First-principles data

- AlCuPtMn [F-43m, cubic]: PBEsol+SOC average DOS within approximately ±0.2 eV of the Fermi level 0.481 states/eV per atom, largest atomic spin magnetic moment 3.413 μB, highest atom-resolved orbital moment mL in absolute value 0.028 μB
- InZnY2 [Fm-3m, cubic], (110) surface plane, 10.3 Å film: DFT-LDA WF 3.91 eV
- Nb5Ta3P8 [P1, triclinic]: r2SCAN meta-GGA a-axis lattice constant 4.715 Å, unit-cell parameter b 6.180 Å, lattice constant c 9.430 Å
- MnCuIn2S4 [I-42m, tetragonal], neutral point defect Vac_In, 32-atom cell: r2SCAN meta-GGA average outward relaxation of the first-neighbor shell around the defect -0.093 Å, greatest distance moved by any host atom 0.203 Å
- Al2GaB2As5 [R3m, rhombohedral]: rev-vdW-DF2 (remark: doubtful: the gap is so narrow that the bands may be inverted) electron band mass 0.22 m_e
- CsOsNO3 [Pnma], (010) surface, 10.9 Å film: MACE-MPA-0 (machine-learned potential) specific surface energy 0.18 J m⁻²
- Cd3Mg2S4Se [Imm2, orthorhombic], point defect Te_S (site 2 of 4), 1 in 20: HSE06 hybrid DFT calculated largest energy gap near the Fermi level 2.559 eV, calculated energy gap between occupied and unoccupied states 2.559 eV
- CdClI [P21/m, monoclinic], 2D sheet, 1 layer: HSE06+D3 calculated Eg 3.91 eV
- ZnSrO2 [Pnma, orthorhombic], (100) surface plane, 11.6 Å film: HSE06 hybrid DFT (remark: doubtful: the cells may differ in a second way, such as a distortion that only some of them made, so their differences needn't come from the stated change) calculated minimum direct band gap 2.590 eV; vs expt.: ZnSrO2 (Pnma): band gap = 3.95 eV (nanostructure, optical absorption edge)
- PoSbBr [P3m1, trigonal], 2D sheet, 1 layer: r²SCAN+D3(BJ) (remark: doubtful) electron affinity 5.14 eV
- InScSi2O7 [Imma, orthorhombic]: rSCAN calculated Eg 3.47 eV
- Pt6CoMn [P4/mmm, tetragonal], point defect Cu_Co, 1 in 4: r²SCAN+rVV10 (remark: not the ground state) average DOS within approximately ±0.4 eV of the Fermi level 0.764 states/eV per atom, degree of spin polarisation around EF -3.15 %, total magnetic moment per cell 29.03 μB, largest atomic spin magnetic moment 4.166 μB
- IrB [P4/nmm, tetragonal], (100) surface plane, 17.1 Å film: HISS average DOS within approximately ±0.2 eV of the Fermi level 0.258 states/eV per atom
- InCuAu [I4mm, tetragonal]: DFT (PBEsol) atomic volume 16.7 Å³/atom
- Pt4La3Ge2 [C2/m, monoclinic], (110) surface plane, 8.0 Å film: r2SCAN meta-GGA calculated Eg 0.00 eV
- MnIr2Te6, thin (010)-oriented layer, about 8 Å thick (on the ordered crystal's own axes), with Ru for the outermost Ir: DFT (PBEsol) average DOS within approximately ±0.2 eV of the Fermi level 0.566 states/eV per atom, degree of spin polarisation around EF -4.67 %, largest atomic spin magnetic moment 3.127 μB